Simulation summary

compound  symmetry  case  functional  result  measured
barium copper titanium sulfide BaCu$_{2}$TiS$_{4}$  I222, orthorhombic  under 1.5 GPa  HSE  lattice constant a 6.010 Å; lattice constant b 7.280 Å; lattice constant c 8.084 Å; density 4.136 g/cm³; mean distance to the nearest neighbour 2.330 Å; shortest distance from S to its first shell of neighbours 2.194 Å  -
C$_{5}$H$_{11}$NO$_{2}$  P2$_{1}$/c, monoclinic  under 2 GPa  r2SCAN+D3(BJ)  lattice constant a 5.037 Å; lattice constant b 8.711 Å; lattice constant c 12.80 Å; density 1.412 g/cm³; mean distance to the nearest neighbour 1.124 Å; shortest distance from N to its first shell of neighbours 1.011 Å  -
Ti$_{3}$Co$_{2}$Ni intermetallic  C2/c, monoclinic  uniaxially strained by -1.5% along [001]  r²SCAN  lattice constant a 4.947 Å; lattice constant b 13.63 Å; lattice constant c 4.874 Å; density 6.732 g/cm³; mean distance to the nearest neighbour 2.441 Å; shortest distance from Ni to its first shell of neighbours 2.420 Å  -
rubidium magnesium copper telluride RbMgCuTe$_{2}$  I-4m2, tetragonal  uniaxially strained by +1% along [110]  HSE  lattice constant a 4.446 Å; lattice constant c 15.47 Å; density 4.653 g/cm³; mean distance to the nearest neighbour 2.977 Å; shortest distance from Mg to its first shell of neighbours 2.763 Å; longest distance from Mg to its first shell of neighbours 3.168 Å  -
Ge6Si5C3  Cm  at 6 GPa  r²SCAN  lattice constant a 25.30 Å; lattice constant b 3.523 Å; lattice constant c 5.076 Å; density 4.579 g/cm³; mean distance to the nearest neighbour 2.039 Å; shortest distance from Si to its first shell of neighbours 1.887 Å  -
potassium dititanate  C2/m, monoclinic  -  r²SCAN  lattice constant a 11.38 Å; lattice constant b 3.787 Å; lattice constant c 6.628 Å; density 2.997 g/cm³; mean distance to the nearest neighbour 2.013 Å; β of the conventional cell 99.75 °  -
Hf2S3Te  C2/m  -  r2SCAN+D3(BJ)  lattice constant a 25.25 Å; lattice constant b 3.705 Å; lattice constant c 6.392 Å; density 6.584 g/cm³; mean distance to the nearest neighbour 2.585 Å; β of the conventional cell 101.5 °  -
C$_{14}$H$_{12}$N$_{2}$O$_{4}$  P-1, triclinic  under biaxial strain of -1.6% in the (001) plane  HSE06+D3  lattice constant a 3.782 Å; lattice constant b 8.709 Å; lattice constant c 9.897 Å; density 1.505 g/cm³; mean distance to the nearest neighbour 1.131 Å; shortest distance from O to its first shell of neighbours 1.056 Å  C14H12N2O4 (P-1): a = 3.804, b = 8.874, c = 9.876 Å (single crystal, 150 K, single-crystal diffraction, on the paper's own axes)
francium zinc cadmium arsenide Fr$_{2}$ZnCdAs$_{2}$  P-6m2, hexagonal  under biaxial strain of +0.5% in the (0001) plane  r²SCAN  lattice constant a 4.464 Å; lattice constant c 12.03 Å; density 6.189 g/cm³; mean distance to the nearest neighbour 3.029 Å; shortest distance from Fr to its first shell of neighbours 3.932 Å; longest distance from Fr to its first shell of neighbours 4.464 Å  -
bismuth oxyselenide  I4/mmm, tetragonal  -  HSE  lattice constant a 3.875 Å; lattice constant c 12.24 Å; density 9.553 g/cm³; mean distance to the nearest neighbour 2.503 Å; shortest distance from Se to its first shell of neighbours 3.283 Å; longest distance from Se to its first shell of neighbours 3.875 Å  a = 3.89 Å (body-centred tetragonal layered, X-ray diffraction)
Mn$_{8}$Sn intermetallic  I4/mmm, tetragonal  uniaxially strained by -1% along [001]  r²SCAN  lattice constant a 7.646 Å; lattice constant c 3.549 Å; density 8.935 g/cm³; mean distance to the nearest neighbour 2.321 Å; shortest distance from Mn to its first shell of neighbours 2.251 Å; longest distance from Mn to its first shell of neighbours 2.844 Å  -
Ni$_{3}$Fe intermetallic  Pmmn, orthorhombic  under biaxial strain of -3% in the (001) plane  GGA-PBEsol  lattice constant a 3.877 Å; lattice constant b 4.790 Å; lattice constant c 4.405 Å; density 9.413 g/cm³; mean distance to the nearest neighbour 2.388 Å; shortest distance from Ni to its first shell of neighbours 2.380 Å  -